Compound	Space group	Case	Functional	Remark	Volume [Å³ per atom]	measured
ordered In₀.₅Ga₀.₅As₀.₅Sb₀.₅	R3m, #160	-	PBE	-	29.8	-
cerium nickel silicide CeNi₄Si	Cmmm, #65	ε_biax = +1.5% in the (001) plane	PBE	-	14.1	-
BiFeO3	R3c	+1.5% biaxial strain in the (0001) plane	PBEsol	not the ground state	11.7	unstrained BiFeO3 (R3c): volume = 12.47 Å³/atom (295 K, diffraction)
yttrium scandium nitride YScN₂	Cm, #8	-	PET-MAD-S 1.6+D3(BJ) (machine-learned potential)	-	12.9	-